1. Ba1 F4 Ge1 [Aem2]: r²SCAN+rVV10 volume 16.1 Å³/atom
2. α-bismuth monobromide: r²SCAN+D4 volume 35.4 Å³/atom; vs experiment: volume = 33.90 Å³/atom (diffraction)
3. Bi1 Gd1 I6 [P-31c]: r²SCAN+rVV10 density 5.44 g/cm³, energy above competing phases 4 meV/atom, cohesive energy 2.99 eV/atom
4. Ca2 I1 N1 [P63/mmc]: HSE06 formation energy -1.22 eV/atom
5. Lu1 Tl3 [I4/mmm]: r2SCAN density 12.50 g/cm³, energy above competing phases 52 meV/atom, cohesive energy 2.77 eV/atom, states at Fermi level 0.47 per eV per atom
6. Mn1 O4 Sb1 [Cmmm]: r²SCAN+rVV10 volume 11.2 Å³/atom
7. As1 Mg1 Na1 [F-43m]: r²SCAN+rVV10 net magnetic moment 0.00 μB/atom
8. potassium triiodide (KI3) [P-1]: PBE formation energy -0.76 eV/atom; vs experiment: KI3 (phase not stated): formation enthalpy = -76.6 kcal/mol (298 K)
9. Cs2Bi2ZrSe6 [P-31m]: r²SCAN+rVV10 volume 33.9 Å³/atom
10. rubidium tribromide (RbBr3) [P6222]: r2SCAN volume 38.8 Å³/atom
11. Au1 Ga1 O2 [R-3m]: HSE06 computed band gap 1.04 eV
12. F1 O4 P1 V2 [Cc]: r2SCAN volume 12.0 Å³/atom
13. ordered CoI1.5Cl0.5 [C2]: a study of an altermagnet's splitting in HSE06 (with r²SCAN's k-mesh correction) (remark: from a coarse k-mesh) mean altermagnetic splitting in HSE06 0.086 eV
14. B1 Ba1 Fe1 O4 [P312]: r²SCAN+U volume 13.4 Å³/atom
15. Co2 Mn1 N1 Pd1 [P4/mmm]: r2SCAN formation energy -0.23 eV/atom
16. Ba3Pb5O12 [R3]: r2SCAN volume 15.7 Å³/atom